Computed values

CdSn5Te2S4 [C2/m]; PBEsol; average volume per atom: 25.6 Å³/atom
tetragonal Zn4Mg5 [I4/mmm], (100)-oriented surface, d_slab = 4.4 Å; HSEsol; computed E_gap: 0.00 eV
trigonal Bi4InAl3Rb4H4 [P3m1]; HSE06; E_f: -0.32 eV per atom
monoclinic As2Se3 [C2/m], substitutional Ru on the As site (6-fold site), 1 in every 12 substituted; r2SCAN+rVV10 (remark: doubtful); c-axis lattice parameter: 9.462 Å; lattice volume change on a per-atom basis: -1.651 %
tetragonal In4PtSc5 [P4/mmm], (110)-oriented surface, d_slab = 9.2 Å; PET-OMat-S (machine-learned potential); surface energy: 0.98 J/m^2
MAX-phase Ti2CGe; LDA; average DOS within approximately ±0.4 eV of the Fermi level: 0.425 states/eV per atom
monoclinic V2HfO6 [C2/m], (110)-oriented surface, d_slab = 9.7 Å; HSE06; E_vac − E_CBM: 3.73 eV
Sc3RhAl3Si2 [P-62m]; r2SCAN+rVV10; average volume per atom: 16.9 Å³/atom
tetragonal HfCoFeSi2 [I-4m2], neutral antisite Co on the Fe sublattice, 25-atom supercell; r2SCAN; average DOS within approximately ±0.4 eV of the Fermi level: 0.442 states/eV per atom
orthorhombic ZnBa2Sb2 [Cmc21]; HSE06; average volume per atom: 36.6 Å³/atom; vs measured: ZnBa2Sb2 (Ibam): volume 35.37 Å³/atom (200 K, diffraction)
cubic InCuRhZr [F-43m], (110)-oriented surface, d_slab = 6.8 Å; WC; work function: 3.81 eV
ZrTiO4, (110) film, about 7 Å thick ({100} on the underlying tetragonal axes), with Se for the outermost O; MS-B86bl; work function: 5.17 eV